Calculated properties

| crystal | symmetry | system | experimental value | method | remark | result |
|---|---|---|---|---|---|---|
| alpha-quartz germanium dioxide (0001) | - | 5.8 Å thick | - | DFT-LDA | doubtful: it includes the strain energy of another functional's geometry | surface energy 1.78 J/m² |
| tungsten mononitride (WN) | P6₃mc, No. 186 | P_N, 1/18 substitution | - | DFT (PBEsol) | - | substitution energy 0.00 eV |
| β-cesium chloride (001) | - | 6.9 Å thick | CsCl (Pm-3m): ionisation energy = 7.71 eV (photoelectric threshold) | DFT (PBEsol) | - | ionization energy 5.80 eV |
| Nb₂CN | P3̄m1, No. 164 | neutral Va_N, 36-atom simulation cell, +2% equibiaxial strain parallel to (0001) | - | DFT (PBEsol) | - | mean outward shift of the defect site's first shell of neighbours 0.028 Å; largest shift of a host atom 0.105 Å |
| ZrPtS₂Se₂ | - | 2D sheet | - | HSE06 hybrid DFT | doubtful | ionization energy 6.34 eV |
| Ru2ZnSi | P4/mmm | (110) surface, 6.2 Å film | - | WC | doubtful: it includes the strain energy of another functional's geometry | surface energy 2.14 J/m² |
| rock-salt zirconium carbide (001) | - | 11.8 Å thick | ZrC (Fm-3m): work function = 3.8 eV | DFT (PBE) | - | work function 4.08 eV |
| TiNiSi (100) | P4/nmm, No. 129 | 9.0 Å thick | - | MACE-MPA-0 (machine-learned potential) | - | surface energy 2.35 J/m² |
| 1T-platinum diselenide | - | S_Se, 1/18 substitution | - | PBE+D3(BJ) | - | density of states within about 0.4 eV of the Fermi level 0.256 states/eV per atom |
| Zn5S4Se | I-4 | Hg substituting for Zn (next to 4 S), 1 in 15 | - | DFT (PBE) | - | lattice constant a 8.756 Å; lattice constant c 5.538 Å; mean distance from the doped site to its 4 nearest neighbours 2.563 Å; change in volume per atom 1.859 % |
| Sb₂SeTe₂ | R3m, No. 160 | 2D sheet, thickness of 2 layers | - | PBE+D3(BJ) | doubtful | electron affinity 4.07 eV |
| beta-tin nitride | - | Ga_Sn, 1/12 substitution | - | DFT (PBEsol) | - | lattice constant a 8.781 Å; lattice constant c 3.408 Å; mean distance from the doped site to its 4 nearest neighbours 1.933 Å; change in volume per atom -1.837 % |
| cubic palladium diselenide (110) | - | 6.6 Å thick | PdSe2 (puckered pentagonal layered, Pbca): work function = 4.88 eV (film, 20 layers, Kelvin probe force microscopy) | DFT (PBE) | - | work function 4.98 eV |
| Ge₂SeTe (010) | Cm, No. 8 | 8.1 Å thick | - | r2SCAN meta-GGA | - | surface energy 0.28 J/m² |
| ε-TiH2 | I4/mmm | (101) surface, 7.6 Å film | - | r2SCAN meta-GGA | - | density of states within about 0.2 eV of the Fermi level 0.494 states/eV per atom |
| C16 Zr₂Ni (101) | - | 4.1 Å thick | - | MACE-MPA-0 (machine-learned potential) | - | surface energy 1.72 J/m² |
| 3R-WS2 | R3m | sheet, 3 layers | WS2 (R3m): optical gap = 1.95 eV (film, 1 layer, 295 K, micro-photoluminescence peak) | DFT-LDA | - | calculated band gap 1.07 eV |
| B2 CoFe | Pm-3m | (110) surface, 10.0 Å film | - | DFT (PBEsol) | - | magnetic moment 2.25 μB per atom |
| Cu2AlGaS4 | I-4 | neutral Al-on-Ga antisite, 32-atom cell, from the pure elements | - | r²SCAN+rVV10 | doubtful: it includes the strain energy of another functional's geometry | formation energy -1.03 eV |
| In2PAs | R3m | neutral P-on-In antisite (next to 3 As and 1 P), 28-atom cell | - | DFT (PBE) | - | calculated gap between filled and empty levels 0.000 eV |
| GaAl₄PSb₄ (112̄0) | R3m, No. 160 | 4.3 Å thick | - | DFT (PBEsol) | - | electron affinity 3.78 eV |
| monoclinic silver carbonate (001) | - | 15.0 Å thick | - | r2SCAN meta-GGA | - | ionization energy 6.34 eV |
| NbPSe | Immm, No. 71 | - | - | DFT (PBEsol) | - | density of states within about 0.2 eV of the Fermi level 0.471 states/eV per atom |
| ZrTi₄N₅ | R3̄m, No. 166 | neutral Bᵢ, 40-atom host supercell | - | DFT (PBEsol) | - | largest shift of a host atom 0.449 Å |
| WMo3Se4Te4 | P-6m2 | Bi substituting for Se (site 2 of 2), 25% Bi | - | rev-vdW-DF2 | - | lattice constant a 3.433 Å; lattice constant c 27.58 Å; mean distance from the doped site to its 3 nearest neighbours 2.957 Å; change in volume per atom 2.714 % |
| B₂NP | P3m1, No. 156 | - | - | rev-vdW-DF2 | - | calculated band gap 0.64 eV |
| marcasite-type ruthenium diphosphide (010) | Pnnm, No. 58 | 11.7 Å thick | - | HSEsol | - | electron affinity 4.90 eV |
| LiBeAs | P4/nmm | (100) surface, 5.6 Å film | - | DFT (PBE) | - | surface energy 0.66 J/m² |
| Al₂GaP₂As (010) | Imm2, No. 44 | 5.9 Å thick | - | DFT (PBE) | - | ionization energy 5.29 eV |
| Cs₄PBr | R3̄m, No. 166 | neutral Va_Br, pure-element reservoirs, 24-atom supercell | - | DFT-LDA | doubtful: it includes the strain energy of another functional's geometry | formation energy 3.91 eV |
| bcc chromium (111) | - | 7.3 Å thick | Cr (bcc, Im-3m): mean surface energy = 2.2 J/m² | WC | doubtful: it includes the strain energy of another functional's geometry | surface energy 3.82 J/m² |
| MgZnS₂ (112̄0) | R3m, No. 160 | 7.8 Å thick | - | HSE06@PBE | - | calculated band gap 3.99 eV |